Calculated properties

* YSc$_2$N$_3$ (P-3m1): GGA-PBE density of electronic states g(E) within roughly 0.2 eV on either side of the Fermi level 0.019 states/eV per atom
* GeVCSn (P3m1): GGA-PBEsol magnetic moment per atom 0.35 μB/atom
* Sb4S3Te3 (C2/m), at 3 GPa: PBE+D3(BJ) atomic volume 26.4 Å³ per atom
* Na$_3$ClI$_2$ (P-3m1), -1.5% biaxial strain in the (0001) plane: HSE06@PBE computed band gap 4.12 eV
* HfZr$_4$TiN$_6$ (Pm): MACE-MPA-0 (machine-learned potential) lowest optical phonon frequency at Γ (imaginary shown as negative) 100.4 1/cm
* MgCdZn$_2$O$_4$ (Amm2): MACE-MPA-0+D3(BJ) (machine-learned potential) (remark: without LO-TO splitting) highest Γ-point phonon frequency 565 1/cm
* Ge$_5$C$_3$ (P-43m), -1% uniaxial strain along [001]: GGA-PBE strain energy E$_s$ 0.901 meV/atom, σ$_{uniaxial}$ (tensile > 0) -1.712 GPa
* FePtPdNi (Pmmm): MACE-MPA-0 (machine-learned potential) compression modulus 193 GPa
* TiV$_2$NbO$_8$ (Cmmm), -1.2% biaxial strain in the (100) plane: r²SCAN magnetic moment per atom 0.25 μB/atom
* In5GaN6 (Cm), -1.6% uniaxial strain along [001]: GFN1-xTB (tight binding) strain energy E$_s$ 0.990 meV/atom, σ$_{uniaxial}$ (tensile > 0) -1.180 GPa
* NiPdSi (F-43m), on the lattice of PtPdSi: GGA-PBE density of electronic states g(E) within roughly 0.2 eV on either side of the Fermi level 0.724 states/eV per atom, mean Fermi speed 4.555 10⁵ m/s, elastic modulus C$_{11}$ 78.19 GPa, elastic modulus C$_{12}$ 103.3 GPa, elastic modulus C$_{44}$ 33.70 GPa, maximum site-projected spin moment 0.000 μB
* Ga2Al3Sb5 (Imm2), -2.25% biaxial strain in the (100) plane: PET-OMAD-S+D3(BJ) (machine-learned potential) atomic volume 27.1 Å³ per atom
* CuGaSiO4 (Cc, #9), +1% isotropic strain within the (001) plane: HSE computed smallest valence-to-conduction band gap at the same k-point 2.354 eV
* ZnIn2Te4 (I-4), -1% biaxial strain in the (001) plane: revPBE+D3(BJ) computed smallest valence-to-conduction band gap at the same k-point 1.055 eV; vs observed: unstrained ZnIn2Te4 (I-4): smallest direct gap = 1.87 eV (reflectivity)
* AuCs (Pm-3m): PET-MAD-S 1.6 (machine-learned potential) atomic volume 38.5 Å³ per atom; vs observed: volume = 38.71 Å³/atom (diffraction)
* ordered NiGe$_{0.375}$Si$_{0.625}$ (Pm): GGA-PBEsol unit cell dimension a 5.222 Å, unit cell dimension b 3.356 Å, lattice constant c 11.22 Å, calculated density 6.989 g cm⁻³, mean distance to the closest neighbouring atom 2.285 Å, lattice parameter β (conventional cell) 90.07 degrees
* Sb$_2$OSe$_2$ (P4/nmm), -2% uniaxial strain along [100]: PBE+D3(BJ) strain energy E$_s$ 2.432 meV/atom, σ$_{uniaxial}$ (tensile > 0) -1.766 GPa
* Zn$_2$Sn$_3$O$_8$ (P6$_3$mc): rigid-ion Morse (force field) atomic volume 12.0 Å³ per atom
* SnPbSSe (Pmc21): rVV10 atomic volume 28.0 Å³ per atom
* ordered W$_{0.25}$Mo$_{0.75}$N (P2/m), +1.2% biaxial strain in the (010) plane: r²SCAN density of electronic states g(E) within roughly 0.2 eV on either side of the Fermi level 0.463 states/eV per atom, strain energy E$_s$ 6.979 meV/atom, mean in-plane stress (negative in compression) 8.994 GPa
* Al2PAs (P3m1), -1.5% biaxial strain in the (11-20) plane: SevenNet-0 (machine-learned potential) atomic volume 21.8 Å³ per atom
* NaAlTe$_2$ (I4/mcm), +1.5% uniaxial strain along [100]: PBE+D4 electron band mass 0.28 m_0
* Hf$_4$CN$_3$ (C2/m), +3% biaxial strain in the (001) plane: GGA-PBE density of electronic states g(E) within roughly 0.2 eV on either side of the Fermi level 0.279 states/eV per atom, mean in-plane stress (negative in compression) 14.70 GPa
* Hf$_3$VN$_4$ (Imm2): TPSS density of electronic states g(E) within roughly 0.2 eV on either side of the Fermi level 0.426 states/eV per atom
* KMgLaMoO6 (F-43m): GGA-PBE unit cell dimension a 7.946 Å, calculated density 5.220 g cm⁻³, mean distance to the closest neighbouring atom 2.112 Å
* Rb3Sb (Fm-3m), at 2 GPa: DFT-LDA (remark: without LO-TO splitting) highest Γ-point phonon frequency 104 1/cm
* Zr4V4W3Re (C2/m): PET-OMat-S (machine-learned potential) atomic volume 17.5 Å³ per atom
* K$_2$ZnZrO$_4$ (F-43m): GGA-PBE formation energy per atom -2.01 eV/atom
* In$_3$Al$_2$GaSe$_4$Te$_2$, sheet, +3% uniaxial strain along a shortest lattice vector: PBE+D4 electron band mass 0.21 m_0
* ruthenium diselenide (P6$_3$/mmc): DFT-LDA density of electronic states g(E) within roughly 0.2 eV on either side of the Fermi level 0.953 states/eV per atom, ΔE relative to the pyrite structure 379.7 meV/atom
* AuCdGa$_4$ (Pmn2$_1$): revTPSS (remark: doubtful: the average over energy may be far from the value at the Fermi level itself, and can even change the other way) density of electronic states g(E) within roughly 0.4 eV on either side of the Fermi level 0.323 states/eV per atom
* ordered W$_{0.75}$Mo$_{0.25}$B$_2$ (P3m1), +2.25% shear strain between [11-20] and [1-100]: GGA-PBE mean distance to the closest neighbouring atom 1.933 Å, shortest W–neighbor distance in the first coordination shell 2.216 Å, longest W–X distance (X = first-shell neighbor) 2.391 Å